Simulation summary

LiCo$_{2}$Ge [Fm$\bar{3}$m, no. 225]; r2SCAN; V/N 10.8 A^3/atom; vs experiment: volume 11.41 Å³/atom (diffraction)